In experiments on AgTe (Pnma), the volume is 25.74 Å³/atom (diffraction). r2SCAN predicts that AgTe (space group F-43m) has a cell volume per atom of 31 A^3/atom.